According to r²SCAN, O1-NiO2 (space group P-3m1) has a volume of 10.2 Å³ per atom.

According to r2SCAN+rVV10, La₂Co₂S₅ (space group #62) has a largest atomic moment of 2.28 μB, a magnetisation of 0.00 T and a lead of parallel spins over the best other order of -46 meV per magnetic atom.

At the r²SCAN level, YV₆W (space group #11) shows a volume of 16.1 Å³ per atom.

At the r2SCAN+rVV10 level, YAsF₆ (space group #146) (spin polarisation off) shows a formation energy of -3.18 eV per atom.

At the r2SCAN+rVV10 level, LaCo₂As₃ (space group #57) shows a volume of 17.1 Å³ per atom.

According to r²SCAN, the BaSrYCu₄O₈(115) surface (space group #38) has a surface energy of 1.00 J/m².

At the r2SCAN+rVV10 level, Mg₃SbP (space group #161) shows a volume of 23.2 Å³ per atom.

According to r²SCAN, FePd₆Au (space group #12) has a formation energy of -0.12 eV per atom.

According to r²SCAN, the (001) surface of TiCrIr2 (space group I4/mmm) has a surface energy of 2.70 J/m².

According to r²SCAN, BaPt2O5 (space group C2/m) (remark: the magnetic order is undecided) has a net magnetic moment of 0.03 μB per atom.

According to r2SCAN+rVV10, Y2Rh2IrAuHg2 (space group Pmmm) has a calculated band gap of 0.00 eV.

According to r²SCAN, Sr₅CoP₄ (space group #4) has a net magnetic moment of 0.00 μB per atom.

According to r2SCAN+rVV10, Ag₄NiTe₄ (space group #14) has a volume of 22.8 Å³ per atom.

According to r²SCAN, HfNbCu₂ (space group #221) has a volume of 15.8 Å³ per atom.

At the an optimally tuned hybrid level, CaCO₃ (calcium carbonate) (space group #63) shows a calculated band gap of 8.18 eV.

At the r²SCAN level, Th₄Zr₃MoSb₄ (space group #12) shows a volume of 26.4 Å³ per atom.

According to r²SCAN, Co₆Ni₂B (space group #123) has a volume of 10.7 Å³ per atom.

At the r²SCAN level, Hf₂MnZn₃ (space group #166) shows a net magnetic moment of 0.13 μB per atom.

According to HSE06, Tl2S (space group P63/mmc) has a calculated band gap of 0.15 eV. Experimentally, Tl2S (R-3) has a band gap of 1.0 eV (approximate).

At the r²SCAN level, SrSc2IrO6 (space group P21/c) shows a formation energy of -2.80 eV per atom.

At the HSE06 level, MgAl2S4 (space group Fd-3m) shows a calculated band gap of 3.49 eV. As measured, MgAl2S4 (Pnma) has a band gap of 4.33 eV (single crystal, 13 K, optical absorption).

At the r2SCAN+U level, Mn₇Si₂O₁₈ (space group #136) shows a net magnetic moment of 0.00 μB per atom.

According to PBEsol, La₄CoFeTi₂Ge₂N₆ (space group #115) has a largest atomic moment of 0.95 μB, a magnetisation of 0.00 T, a size of the spin polarisation at Fermi level of 0.00 % and a lead of parallel spins over the best other order of -6 meV per magnetic atom.

At the r²SCAN level, Ta₄C₃ (space group #166) shows a net magnetic moment of 0.00 μB per atom.